Tl3BSe3 (P21/m): calculated and measured properties

Volume. Experiment gives 27.18 Å³/atom (diffraction). Calculations give 27.12 Å³/atom with r2SCAN+rVV10, 30.96 Å³/atom with DFT-PBE, 28.72 Å³/atom with r2SCANh and 28.64 Å³/atom with DFT (r2SCAN).